Simulation summary

According to DFT (r2SCAN), Li₂PdAs (F4̄3m) has a calculated band-gap energy of 0.00 eV.
At the DD-r2SCANH with spin-orbit coupling level, LiGaSnS₄ (I4̄) shows a calculated band-gap energy of 3.78 eV.
At the hybrid DFT (HSE06) level, ThNCl (P4/nmm) shows a calculated band-gap energy of 3.49 eV. Experiment gives it a band gap of 3.79 eV (UV-vis diffuse reflectance).
At the GW (G₀W₀@r2SCAN) level, TeSe₂ (C2) (start: r²SCAN) shows a calculated band-gap energy of 0.71 eV.
At the DFT (r2SCAN) level, VNiB₂ (Pnma) shows a calculated band-gap energy of 0.00 eV.
At the DFT (r2SCAN) level, AgC₂O₂ (C2/m) shows a calculated band-gap energy of 1.15 eV.
According to hybrid DFT (HSE06), α-Zn₂V₂O₇ has a calculated band-gap energy of 3.95 eV.
At the hybrid DFT (HSE06) level, LiCdBS₃ (Cc) shows a calculated band-gap energy of 3.86 eV.
At the hybrid DFT (HSE06) level, Hg₂Sb₄O₅Br₄ (P2₁/c) shows a calculated band-gap energy of 3.22 eV.
At the hybrid DFT (HSE06) level, TeOF2 (P21) shows a calculated band-gap energy of 5.78 eV.
According to DFT (r2SCAN), Sc₂Sb (P4/nmm) has a calculated band-gap energy of 0.00 eV.
According to DFT (r2SCAN), Lu₅YCu₄ (Cm) has a calculated band-gap energy of 0.00 eV.
At the DFT (r2SCAN) level, Ce₄MgCo₆Ge₆ (Im3̄m) shows a calculated band-gap energy of 0.00 eV.
At the hybrid DFT (HSE06) level, ZrSn₂O₆ (Cmmm) shows a calculated band-gap energy of 3.32 eV.
At the hybrid DFT (HSE06) level, AlCrO₃ (R3̄) shows a calculated band-gap energy of 5.34 eV.
According to hybrid DFT (HSE06), CaAgVO4 (Cmcm) has a calculated band-gap energy of 3.59 eV.